Computed values

Ag3PO4 [C2/c], no spin
functional: r2SCAN+rVV10
theoretical energy band gap: 0.69 eV

Re8La4SrBaO24 [Pm, #6]
functional: HSE06 hybrid DFT
theoretical energy band gap: 2.32 eV

NbSbO4 [P21/c, #14]
functional: HSE06 hybrid DFT
theoretical energy band gap: 3.52 eV
observed: NbSbO4 (Pna21): band gap 3.1 eV (powder, diffuse reflectance)

SnCd2Na4SiS8 [P1, #1]
functional: HSE06 hybrid DFT
theoretical energy band gap: 3.36 eV

FeCoCsO4 [Pna21, #33]
functional: HSE06 hybrid DFT
theoretical energy band gap: 2.58 eV

CuPI5 [P3, #143]
functional: r2SCAN+rVV10
theoretical energy band gap: 0.64 eV

Ir2Si3 [Cmc21, #36]
functional: r2SCAN meta-GGA
theoretical energy band gap: 0.00 eV

MgAl2C4N8 [R-3m, #166]
functional: DD-RSH-CAM
theoretical energy band gap: 4.91 eV

MnLi2S2 [I4/mmm, #139]
functional: r2SCAN+rVV10
theoretical energy band gap: 1.91 eV

MnLiAs [P4/nmm, #129]
functional: r2SCAN+rVV10
theoretical energy band gap: 0.73 eV

Hg3CdO4 [R-3m]
functional: HSE06 hybrid DFT
theoretical energy band gap: 0.90 eV

GaCo2F7 [P-1, #2]
functional: r2SCAN+U
theoretical energy band gap: 3.50 eV

dialuminum tritelluride [C2/m, #12], without spin polarization
functional: r2SCAN+rVV10
theoretical energy band gap: 0.34 eV
observed: Al2Te3 (phase not stated): band gap 2.4 eV

Nb2OsK3O9 [P63/mmc, #194]
functional: HSE06 hybrid DFT
theoretical energy band gap: 1.76 eV

Ni3BeO4 [R3m, #160]
functional: HSE06 hybrid DFT
theoretical energy band gap: 3.24 eV

Li4SeO5 [I4/m, #87]
functional: r2SCAN meta-GGA
theoretical energy band gap: 2.56 eV

BiSr4O7 [P21, #4]
functional: HSE06 hybrid DFT
theoretical energy band gap: 2.40 eV

Mg3SbP [R3m, #160]
functional: r2SCAN+rVV10
theoretical energy band gap: 1.51 eV

TiTaCr [P4/nmm]
functional: r2SCAN meta-GGA
theoretical energy band gap: 0.00 eV

Na3SbTeSe3 [R3m]
functional: G0W0 with spin-orbit coupling
theoretical energy band gap: 1.94 eV

AlMoZr2 [Fm-3m, #225]
functional: r2SCAN meta-GGA
theoretical energy band gap: 0.00 eV

AuSbS3 [C2/m, #12]
functional: r2SCAN+rVV10
theoretical energy band gap: 0.00 eV

zinc aluminum selenide [I-4, #82]
functional: r2SCAN meta-GGA
theoretical energy band gap: 2.87 eV
observed: band gap 3.52 eV (13 K, optical energy gap)

NaAuHfO3 [C2/m], no spin
functional: r2SCAN meta-GGA
theoretical energy band gap: 2.20 eV